Calculated properties

compound, case, theory, volume [Å³ per atom], experimental value
paraelectric lithium niobate, (11-20) plane strained biaxially by -3%, DFT (PBE), 10, unstrained LiNbO3 (R-3c): volume 10.29 Å³/atom (diffraction)